DFT (LDA) predicts that bismuth substituting for selenium (BiSe) (next to 3 Nb) in NbScS2Se2 [P3m1] (1 in every 8 substituted) has a density of states within about 0.4 eV of the Fermi level of 0.482 states/eV per atom. DFT (PBE) predicts that a VNbO5(010) slab [Cm] (film thickness 3.7 Å) has an electron affinity of 4.61 eV. DFT (PBEsol) predicts that a neutral W vacancy (next to 2 Ge and 8 Si) in W3Ge2Si4 [Fmm2] (27-atom cell) has a mean outward shift of the defect site's first shell of neighbours of -0.028 Å and a largest shift of a host atom of 0.107 Å. DFT (PBE) gives a RuReTi2(110) slab [Fm-3m] (film thickness 4.4 Å) a mean distance to the nearest neighbour of 2.542 Å, a distance between the film's outermost nuclei of 2.076 Å and a shortest distance between two atoms of 2.538 Å. DFT (r2SCAN) gives the (100) surface of CsCrCl3 [C2/m] (6.2 Å film) (remark: not the ground state) a net moment of 0.80 μB per atom. PET-MAD-S 1.6 (machine-learned potential) gives a chalcopyrite silver aluminum diselenide(110) slab [I-42d] (film thickness 8.5 Å) a surface energy of 0.43 J/m². DFT (LDA) gives the (110) surface of LiCrRu2 [Fm-3m] (8.2 Å film) (remark: doubtful) a work function of 3.97 eV. DFT (PBEsol) gives a cobalt(111) slab [Fm-3m] (film thickness 12.0 Å) a surface energy of 2.41 J/m². When Co (Fm-3m) is measured, the mean surface energy is 1.95 J/m² (solid at melting point). optB88-vdW gives a neutral Hf vacancy in HfZr3O8 [P-4m2] (48-atom cell) a calculated widest gap near the Fermi level of 3.306 eV and a calculated gap between filled and empty levels of 0.175 eV. DFT (r2SCAN) predicts that fcc elemental silver has a volume of 17.3 Å³ per atom. As measured, it has a volume of 16.87 Å³/atom (diffraction). PET-OMat-S (machine-learned potential) predicts that the neutral carbon vacancy (VC) in AlInCTe [R3m] (vs. pure elements, 28 atoms/cell) has a defect formation energy of -0.55 eV. DFT (r2SCAN) gives Ta2W [P4/mmm] a lattice constant a of 3.246 Å and a lattice constant c of 9.841 Å.